Computed values

Rb2CsRhF6 [Fm-3m] by HSE (remark: without LO-TO splitting) => ω_max(Γ) 557 1/cm
CdHg5S2Te4 [P3m1] by N12 => Hill shear modulus 14.38 GPa, Hill-averaged Young's modulus 38.57 GPa, c11 63.21 GPa, c12 30.12 GPa, c13 26.47 GPa, c33 72.06 GPa
HfZr2Ti3Nb3Ga3 [Cmm2] by r²SCAN => heat of formation -0.28 eV per atom
InAl4SbAs4 [R3m], biaxially strained by -0.5% in the (11-20) plane by PET-OMAD-S (machine-learned potential) => atomic volume 24.9 Å³/atom
Ir6Zn3ZrAl2 [Immm], biaxially strained by +0.75% in the (100) plane by HSE => atomic volume 14.2 Å³/atom
MgCd3SeTe3 [Pmm2] by PET-MAD-S 1.6 (machine-learned potential) (remark: without LO-TO splitting) => ω_max(Γ) 274 1/cm
Cu2NiSiO4 [P2/m] by LAK => net spin moment 0.25 μB per atom
AlB4N5 [I-4] by LDA (VWN) => CBM effective mass 0.41 m0
V2TiMoSi4 [Pm] by r²SCAN => heat of formation -0.45 eV per atom
ordered GeS1.5Se0.5 [Pm], biaxially strained by -1% in the (100) plane by HSE => calculated E_gap 0.76 eV
MgAgAs-type LuNiSb by PET-OMAD-S (machine-learned potential) => aggregate compressional wave velocity V_P 4.259 km s⁻¹, aggregate shear-wave velocity V_S 2.341 km s⁻¹, θ_D from the mean sound velocity 286.8 K [observed: longitudinal speed of sound = 4.5 km/s (polycrystal, 295 K, ultrasonic pulse measurement), transverse speed of sound = 2.585 km/s (polycrystal, 295 K, ultrasonic pulse measurement)]
CsBrF2 [R-3m] by r²SCAN => D_calc 4.404 g/cm^3, mean nearest-neighbor separation 2.245 Å, unit-cell edge length a 5.699 Å, c-axis lattice parameter 10.08 Å, average first-shell bond length around the F site 1.969 Å
Ba2TiSnO6 [Fm-3m], 3 GPa by CAM-B3LYP => calculated E_gap 7.96 eV
CaZrSb2 [R3m] by GGA-PBEsol => c13 51.29 GPa, c33 92.71 GPa, c44 40.55 GPa, ν (Hill average) 0.310, aggregate compressional wave velocity V_P 4.057 km s⁻¹, aggregate shear-wave velocity V_S 2.127 km s⁻¹
Mg5PdIn [P4/mmm] by GGA-PBEsol => bulk modulus B 52 GPa
MgZr3Pt2CuAl2 [Amm2] by GGA-PBEsol => softest optical mode frequency at q = 0 (negative if unstable) 97.91 1/cm
gamma-FeSi2, biaxially strained by +1.2% in the (001) plane by HSE => density of electronic states g(E) within roughly 0.2 eV on either side of the Fermi level 0.666 states/eV per atom, avg. Fermi velocity v_F 5.432 10⁵ m/s, strain energy E_s 1.950 meV/atom, average in-plane stress (tensile positive) 1.709 GPa
Fe5Rh [C2/m] by mBEEF => net spin moment 2.46 μB per atom
Cd2SiGePSbAs2 [P1] by SevenNet-l3i5 (machine-learned potential) => bulk modulus B 51 GPa
AcLaTl2Se2S2 [P2/m] by HSE => atomic volume 32.1 Å³/atom
CaPdH6 [R-3m] by HSE => softest optical mode frequency at q = 0 (negative if unstable) 100.4 1/cm
ordered Mg0.5Cd0.5O [R3m] by SOGGA => CBM effective mass 0.17 m0
CdPbF6 [R-3], using the MgPbF6 cell parameters by GW (G0W0@HSE06) => calculated E_gap 6.06 eV
VTiCN [I41md] by SevenNet-l3i5 (machine-learned potential) => softest optical mode frequency at q = 0 (negative if unstable) 110.3 1/cm